First-principles data

1. SeTe3Zn4 in P-43m: r²SCAN+rVV10 volume 26.6 Å³ per atom
2. Zr4SnB2N2 in Pmmn: r²SCAN calculated band gap 0.00 eV
3. hexagonal Ge5Y3 in P-62c: r²SCAN shear modulus 57 GPa, Young's modulus 139 GPa
4. TeZn in Pa-3: r²SCAN+rVV10 shear modulus 31 GPa, Young's modulus 77 GPa [experimental value: TeZn (F-43m): shear modulus 23.4 GPa; TeZn (zincblende, F-43m): Young's modulus 64 GPa (isotropic polycrystal average)]
5. Lu15O48TcW8 in P2: r²SCAN net magnetic moment 0.00 μB per atom
6. Bi2O6S(310) surface in C2/c: r²SCAN surface energy 0.50 J/m²
7. AlAsBBiO6(100) surface in P21: r²SCAN surface energy 0.63 J/m²
8. PbBiMn2AlO8 in C2/m: r²SCAN+U+rVV10 density 6.98 g/cm³, energy above competing phases 42 meV/atom
9. AgGeInS4 in I-4: r²SCAN formation energy -0.49 eV per atom
10. Al2Ga2MgSe6Te2Zn in C2: r²SCAN+rVV10 shear modulus 23 GPa, Young's modulus 58 GPa
11. NaS2Y(0001) surface in R-3m: r²SCAN+rVV10 surface energy 0.68 J/m²
12. B4Co4La7LiNaZn4 in I4mm: r²SCAN+rVV10 formation energy -0.30 eV per atom